Calculated properties

BeSiO$_3$ (C222) was studied in DD-RSH-CAM, where its computed electronic band gap equals 10.15 eV. CaHfZrN3 (C2/m) was studied in DFT (PBEsol), where its formation enthalpy equals -1.77 eV per atom. Within HSE06 hybrid DFT, LiCaN (Pna2$_1$) (temperature: 300) is found to have a lattice thermal conductivity along the c axis at room temperature (BTE, HSE06) of 2.47 W/(m K). Within a learned potential, on a structure that the potential relaxed and DFT didn't, lithium borofluoride (Cmcm) is found to have a MLIP-relaxed volume (no DFT relaxation) of 9.89 Å³/atom, an energy of formation ΔE$_f$ from a machine-learned interatomic potential at the geometry optimized with that potential rather than DFT of -3.219 eV per atom and a ML-potential decomposition energy (negative if stable, structure relaxed by the potential and not by DFT) of -81 meV/atom. As measured, LiBF4 (P3121) has a volume of 12.67 Å³/atom (200 K, diffraction) and a formation enthalpy of -1838.4 kJ/mol (298 K). Within r²SCAN+rVV10, the (1 0 0) ordered Cd$_{0.5}$Zn$_{0.5}$Sb$_2$ surface (F222) (remark: may be polar) is found to have a surface formation energy of 0.60 J m-2. Within r2SCAN meta-GGA, the (1 0 3) LaLu$_3$Pd$_2$ surface (P4/mmm) is found to have a surface formation energy of 1.04 J m-2. Within r²SCAN+rVV10, a (1 1 $\bar{1}$) slab of clinocervantite (antimony dioxide) is found to have a surface formation energy of 0.95 J m-2. Lu2PSe (R-3m) was studied in r²SCAN+rVV10, where its shear modulus of elasticity equals 65 GPa and its tensile modulus equals 159 GPa. samarium(III) molybdate (Pba2) was studied in r²SCAN+U (remark: 4f moments left out), where its net spin moment equals 0.00 μ_B/atom. LiPo4Te3 (P4/nmm) was studied in r2SCAN meta-GGA, where its spectral width of the transparent region above the lowest plasmon frequency equals 0.47 eV, its bandwidth of hyperbolic dispersion equals 1.02 eV, its chroma in the L*a*b* color space equals 2, its CIE L* equals 96, its red–green coordinate a* equals -1 and its b* value equals 2. MgWOF5 (P4) was studied in r²SCAN+U, where its mass density equals 4.62 g cm⁻³ and its energy above the lowest-energy combination of other phases equals 23 meV/atom. Na$_3$YSi$_6$O$_{15}$ (C2/m) was studied in DD-r²SCANH with spin-orbit coupling, where its difference between the lowest direct and fundamental band gaps (E$_{dir}$ − E$_g$) in DD-r2SCANH equals 0.07 eV. Within r²SCAN+rVV10, LiSi$_3$As$_3$ (Pnma) is found to have a net spin moment of 0.00 μ_B/atom. Within HSE06 hybrid DFT, Ba(N3)F (P63/mmc) is found to have a computed smallest direct band-gap energy E$_g$,dir of 5.00 eV, a computed band gap including spin-orbit coupling of 4.97 eV, a mass density of 3.32 g cm⁻³ and an energy above the lowest-energy combination of other phases of 109 meV/atom. Within DFT (PBEsol), CaZr$_2$N$_3$ (P$\bar{3}$m1) is found to have a net spin moment of 0.00 μ_B/atom. Within perturbation theory (r²SCAN), Ba$_2$SiAs$_4$ (I$\bar{4}$2d) (temperature: 300, bands: hse06, carriers: electrons, doping: 19) is found to have a high-frequency dielectric constant ε$_∞$ used in the AMSET calculation of 10.2. Within r2SCAN meta-GGA, Ti$_2$Cu$_2$Be$_{15}$ (R$\bar{3}$m) is found to have a shear modulus of elasticity of 132 GPa and a tensile modulus of 299 GPa. Mg$_2$ZnSe$_6$ (P2$_1$/c) was studied in r²SCAN+rVV10, where its net spin moment equals 0.00 μ_B/atom. Within r²SCAN+rVV10, LiSrAl2 (Cmcm) is found to have a shear modulus of elasticity of 22 GPa and a tensile modulus of 54 GPa. Within r²SCAN+U, Mg$_3$VO$_4$ (Pm$\bar{3}$m) is found to have a largest atomic magnetic moment of 2.19 μ_B, a saturation magnetic polarisation J$_s$ of 0.00 T and an energy by which FM order is favored over the best competing order of -107 meV per magnetic atom. CdGaAsSe (R3m) was studied in HSE06 hybrid DFT, where its computed electronic band gap equals 1.07 eV. the (0001) rhombohedral divanadium trioxide surface was studied in r2SCAN meta-GGA, where its surface formation energy equals 1.56 J m-2. Within HSE06 hybrid DFT, Pt$_7$I$_8$Br$_6$ (P1) is found to have a computed smallest direct band-gap energy E$_g$,dir of 0.40 eV. InGeSiAs (Pmn2$_1$) was studied in r²SCAN+rVV10, where its lowest optical phonon frequency at Γ equals 47 cm⁻¹, its highest optical phonon frequency for q → 0 including the nonanalytic term equals 399 cm⁻¹ and its Pekar factor 1/ε$_∞$ − 1/ε_0 equals 0.0078.